DFT results

Q: What does B3LYP give for rock salt thulium(II) telluride (valence configuration includes 4f)?
A: The aggregate shear modulus is 24.9 GPa, the aggregate Young's modulus is 60.4 GPa, the Poisson's ratio (polycrystalline average) is 0.213, the elastic stiffness constant C11 is 80.6 GPa, the elastic stiffness constant C12 is 12.3 GPa and the elastic stiffness constant C13 is 12.3 GPa.
In the lab, it shows a C11 of 102 GPa and a C12 of 6 GPa.

Task: estimate the vdW-DF-cx result for hexagonal chromium disilicide.
Answer: unit-cell edge length a 4.384 angstrom and unit cell dimension c 6.337 angstrom
When it is measured, a = 4.43, c = 6.365 Å (C40 (CrSi2 type)).

Task: estimate the revPBE+D3 result for rock-salt AgF (Fm-3m) (remark: the same as its TO mode, since it is a metal in this method).
Answer: wavenumber of the LO mode at the zone centre 178 cm-1
As measured, AgF (Fm-3m) has a zone-centre LO phonon of 9.6 THz (NaCl structure).

Q: What does LAK give for LaCuOS (lanthanum copper oxysulfide) (P4/nmm, no. 129)?
A: The ΔH_f is -2.26 eV per atom.

Task: estimate the DFT (PBEsol) result for WOCl4 (I4).
Answer: calculated smallest direct gap 2.09 eV

Task: estimate the BEEF-vdW result for reedmergnerite (NaSi3BO8).
Answer: ΔH_f -2.64 eV per atom

Task: estimate the revTPSS result for 2-manganese tetraphosphide.
Answer: magnetic moment per atom 0.00 μ_B/atom

Task: estimate the BLYP result for monoclinic arsenic(III) telluride (remark: it relaxed far from the starting structure).
Answer: unit-cell edge length a 28.891 angstrom, lattice constant b 4.157 angstrom, unit cell dimension c 10.965 angstrom and β angle 95.03 °
Measurements on it find a = 14.4 Å (300 K, on the paper's own axes).

Task: estimate the revTPSS result for Rb2CO3 (dirubidium carbonate) (P2_1/c, no. 14).
Answer: volume 18.9 Å^3/atom
Measurements on it find a volume of 17.97 Å³/atom (diffraction).

Task: estimate the r²SCANh result for θ-triiron carbide.
Answer: ΔH_f 0.23 eV per atom
In the lab, Fe3C (Pnma) shows a formation enthalpy of 25.1 kJ/mol, or 0.065 eV/atom (298 K).

Task: estimate the r²SCANh result for distorted rutile molybdenum(IV) oxide.
Answer: ΔH_f -2.08 eV per atom
In experiments on it, the formation enthalpy is -590 kJ/mol (monoclinic, 298 K).

Q: What does RPBE give for URu2Si2 (I4/mmm, no. 139)?
A: The volume is 16.8 Å^3/atom.
Experimentally, URu2Si2 (I4/mmm) has a volume of 16.40 Å³/atom (diffraction).

Q: What does HSE06+D3 give for Ba2V2Te2O11 (P2_1/m, no. 11)?
A: The volume is 15.7 Å^3/atom.
As measured, it has a volume of 16.18 Å³/atom (293 K, diffraction).

Task: estimate the r²SCAN+rVV10 result for rock salt baria (remark: without LO-TO splitting).
Answer: highest phonon wavenumber at q = 0 (without LO–TO splitting) 113 cm-1
Experiment gives it a highest zone-centre phonon of 146 cm⁻¹ (infrared TO mode).

Q: What does optB86b-vdW give for tetragonal WSi2 (I4/mmm)?
A: The ΔH_f is -0.32 eV per atom.
As measured, it has a formation enthalpy of -92.9 kJ/mol (tetragonal).

Task: estimate the r²SCAN0 result for NaMnF3 (sodium trifluoromanganate) (Pnma, no. 62).
Answer: Mn spin moment 4.28 Bohr magnetons